DFT results

B₄P₃As in P3m1, #156 was studied in HSE06 hybrid DFT, where its calculated smallest direct gap equals 3.399 eV.

Bi4Sb2SeTe8 in Cm was studied in sX-LDA, where its calculated smallest direct gap equals 0.589 eV.

Within HSE06 hybrid DFT, a (010) slab of RbC in Pnma, #62 (7.0 Å thick film) is found to have a calculated smallest direct gap of 3.027 eV.

A (100) slab of RbCuO₂ in C2/c, #15 (9.6 Å thick film) was studied in DFT (PBEsol), where its calculated smallest direct gap equals 0.511 eV.

Within HSEsol+SOC, MgTiIrGa in F-43m is found to have a calculated smallest direct gap of 1.655 eV.

A (100) slab of Ga₂BN₃ in Imm2, #44 (7.4 Å thick film) was studied in DFT (PBEsol), where its calculated smallest direct gap equals 1.960 eV.

A 2D form of GeSSe in Pmm2, #25 (1-layer) was studied in HISS, where its calculated smallest direct gap equals 2.065 eV.

Bi₂Sb₄Se₃Te₆ in Cm, #8 was studied in HSE12s, where its calculated smallest direct gap equals 0.416 eV and its hole mass (harmonic mean over directions) equals 0.135 m_e.

The (010) surface of La2NSeF in C2/m (8.1 Å film) was studied in r2SCAN meta-GGA, where its calculated smallest direct gap equals 2.194 eV.

MgBe₂S₃ in Cc, #9 was studied in DFT (PBEsol), where its calculated smallest direct gap equals 3.172 eV.

Within HISS+SOC, a (112̄0) slab of MgPb₄S₂Se₃ in R3m, #160 (8.3 Å thick film) (remark: doubtful: the cells may differ in a second way, such as a distortion that only some of them made, so their differences needn't come from the stated change) is found to have a calculated smallest direct gap of 1.969 eV.

A (0001) slab of tin in P6₃/mmc, #194 (d_slab = 15.1 Å, hydrogen termination) was studied in r2SCAN meta-GGA, where its calculated smallest direct gap equals 0.162 eV. In the lab, bulk Sn (Fd-3m) shows a band gap of 0 eV (at an unstated temperature).

A (110) slab of Ba₂SeTe in P4/mmm, #123 (13.5 Å thick film) was studied in HSE06 hybrid DFT, where its calculated smallest direct gap equals 2.555 eV.

Within HISS, a (001) slab of indium dibromide in Pnna, #52 (15.5 Å thick film) is found to have a calculated smallest direct gap of 3.943 eV.

Within DFT-LDA, a (112̄0) slab of CdZn₄S₂Se₃ in R3m, #160 (7.9 Å thick film) is found to have a calculated smallest direct gap of 1.774 eV.

Within DFT-LDA, the (11-20) surface of Sc4C2SSe in P-6m2 (5.2 Å film) is found to have a calculated smallest direct gap of 0.433 eV.